pyrophanite (MnTiO3) (space group R-3) was studied in PBE0, where its computed band-gap energy equals 4.47 eV.
Within DD-r2SCANH, TbInO3 (space group P63cm) (on the r2SCAN structure) (remark: 4f levels left out) is found to have a computed band-gap energy of 4.48 eV.
tetragonal CuFeS2 (space group I-42d) (single point on the r2SCAN geometry) was studied in G0W0 from r2SCAN+U with spin-orbit coupling, where its computed band-gap energy equals 1.11 eV. As measured, CuFeS2 (I-42d) has a band gap of 0.53 eV (chalcopyrite, 298 K).
Within LC-ωPBE, trigonal CaMg2Bi2 (space group P-3m1) (structure relaxed with r2SCAN+rVV10) is found to have a computed band-gap energy of 4.80 eV.
alpha-Dy2S3 (single point on the r2SCAN geometry) was studied in CAM-B3LYP (remark: 4f levels left out), where its computed band-gap energy equals 4.23 eV. When it is measured, the band gap is 1.77 eV (orthorhombic).
Within OFR2, 1T-PtS2 is found to have a computed band-gap energy of 0.84 eV. Measurements on it find a band gap of 0.95 eV (layer-type structure).
palmierite-type Sr3(PO4)2 was studied in MS2, where its computed band-gap energy equals 6.02 eV.
Within G0W0 from r2SCAN, plus r2SCAN's shift by spin-orbit coupling, GaN (single point on the r2SCAN geometry) is found to have a computed band-gap energy of 3.50 eV. Measurements on GaN (P63mc) find a band gap of 3.42 eV (wurtzite, 300 K).
orthorhombic RbPSe6 (space group Pca2_1) (structure relaxed with r2SCAN+rVV10) was studied in LC-ωPBE, where its computed band-gap energy equals 7.33 eV.
Within HSEsol, chalcopyrite CdGeP2 (space group I-42d) is found to have a computed band-gap energy of 1.77 eV. In experiments on it, the band gap is 1.72 eV (chalcopyrite, 298 K, direct).
orthorhombic KIn(TeO3)2 (space group Pnma) was studied in r2SCAN meta-GGA, where its computed band-gap energy equals 3.35 eV.
Within AM05, cotunnite-type PbBr2 is found to have a computed band-gap energy of 2.71 eV. Measurements on PbBr2 (Pnma) find a band gap of 4.1 eV (8 K, two-photon excitation spectroscopy).
monoclinic Nd2Ti2O7 (space group P2_1) was studied in HSE06 hybrid DFT (remark: 4f levels left out), where its computed band-gap energy equals 4.63 eV.
Within HSE06+D3, monoclinic Ti3O5(OH)2 (space group C2/m) is found to have a computed band-gap energy of 4.90 eV. In experiments on Ti3O5(OH)2 (layered trititanate, C2/m), the band gap is 3.65 eV (nanostructure, UV-vis diffuse reflectance).
Within B3LYP, CuInTe2 (space group I-42d) (on the r2SCAN+rVV10 structure) is found to have a computed band-gap energy of 1.22 eV. When it is measured, the band gap is 0.95 eV.
Within vdW-DF-cx, tetragonal CuAs2O4 (space group P4_2/mbc) is found to have a computed band-gap energy of 0.70 eV.